Computed values

crystal  symmetry  system  experimental value  functional  remark  result
Ba$_{3}$Si$_{6}$N$_{2}$O$_{12}$  P$\bar{3}$  -  -  DFT (r2SCAN)  -  orientationally averaged effective hole mass (harmonic average) 1.923 mₑ
FeCo  Pm$\bar{3}$m  -  -  WC  doubtful  mean carrier speed at the Fermi energy 3.534 10⁵ m/s
MoNb$_{2}$GeSi$_{5}$  Cm  -  -  PET-OMat-S (machine-learned potential)  -  mean atomic volume 15 Å³/atom
Al$_{2}$GaAsSb$_{2}$  P3m1  -  -  DFT-PBE  -  mean atomic volume 28 Å³/atom
wurtzite GaN  -  -0.75% isotropic strain within the (0001) plane  unstrained GaN (P63mc): electronic permittivity = 5.35; unstrained GaN (wurtzite, P63mc): refractive index = 2.33 (visible range)  DFT-PBEsol  -  softest optical mode frequency at q = 0 (negative if unstable) 136.1 cm⁻¹; average ε$_{∞}$ 5.783; long-wavelength refractive index n$_{∞}$ averaged over polarisation directions 2.405
PbZnSSe  P3m1  -0.75% uniaxial strain along [1-100]  -  PBE+D3(BJ)  -  mean atomic volume 25 Å³/atom
ordered Hf$_{0.5}$Zr$_{0.5}$O$_{2}$  Pc  -4.5% isotropic strain within the (001) plane  -  HSE06@PBE  -  computed band gap 5.8 eV
ZrHfCo$_{4}$Si$_{4}$  C2/m  under uniaxial strain of +3% in the [100] direction, other dimensions fixed  -  MACE-MPA-0 (machine-learned potential)  -  E(ε) − E(0) 10.80 meV/atom; σ (uniaxial, tension positive) 8.211 GPa
AlIn$_{5}$P$_{6}$  Cm  uniaxial strain ε = +3% along [001]  -  r2SCAN+D3(BJ)  -  effective mass of electrons 0.10 mₑ
Sn$_{2}$TaTe$_{6}$  P$\bar{3}$m1  -  -  PBE+D3(BJ)  -  mean atomic volume 29 Å³/atom
SnMgN$_{2}$  R3m  -  -  PET-OMAD-S (machine-learned potential)  -  softest optical mode frequency at q = 0 (negative if unstable) 122.1 cm⁻¹
InFeMo  I4mm  in the unit cell of MoFeAl  -  DFT-PBE  -  magnetic moment per atom 0.3 μB/atom
InBSH$_{4}$  F$\bar{4}$3m  -  -  PET-MAD-S 1.6 (machine-learned potential)  -  softest optical mode frequency at q = 0 (negative if unstable) 129.8 cm⁻¹
AuIn2  Fm-3m  -  -  PET-OMat-S (machine-learned potential)  -  compression modulus 49 GPa
HfCdO$_{3}$  R3c  -  -  B3LYP  -  computed minimum vertical band gap 4.527 eV
GaVC2  P3m1  uniaxial strain ε = +3% along [0001]  -  DFT-PBEsol  -  computed band gap 0.0 eV
W3MoSe4Te3S  Pm  +3.38% shear strain between [100] and [010]  -  hybrid DFT (HSE06)  -  computed band gap 1.1 eV
Ti$_{2}$ZrPb$_{3}$O$_{9}$  Pmm2  +2% isotropic strain within the (001) plane  -  DFT-PBEsol  -  computed minimum vertical band gap 2.282 eV
WVO$_{5}$  I4mm  in the unit cell of IrWO$_{5}$  -  DFT (LDA)  -  near-Fermi-level density of states (DOS, window half-width ≈ 0.2 eV) 0.339 states/eV per atom
ScInLi$_{2}$O$_{4}$  P$\bar{3}$m1  -  -  DFT-PBEsol  -  mass per unit volume 3.813 g/cm³; mean nearest-neighbour (NN) spacing 1.868 angstrom; length of lattice vector a 3.233 angstrom; c-axis lattice parameter 11.43 angstrom; ⟨d⟩ from the Li site to its 2 NNs 1.771 angstrom
PdCoSbAs  Pmm2  +1.2% isotropic strain within the (001) plane  -  LAK  doubtful: the k-mesh, or the interpolation on it, may be too coarse  near-Fermi-level density of states (DOS, window half-width ≈ 0.2 eV) 0.544 states/eV per atom
ordered CdS$_{0.2}$Se$_{0.8}$  R3m  +1% isotropic strain within the (001) plane  -  MACE-MPA-0 (machine-learned potential)  -  E(ε) − E(0) 1.281 meV/atom; mean in-plane stress σ$_{∥}$ (positive = tensile) 0.697 GPa
TiO$_{2}$  P6$_{2}$22  -  TiO2 (P42/mnm): volume = 10.41 Å³/atom (diffraction)  MS2  -  mean atomic volume 20 Å³/atom
GaIn$_{2}$ScO$_{6}$  R3  under uniaxial strain of -2.4% in the [11$\bar{2}$0] direction, other dimensions fixed  -  RPBE  -  computed minimum vertical band gap 3.107 eV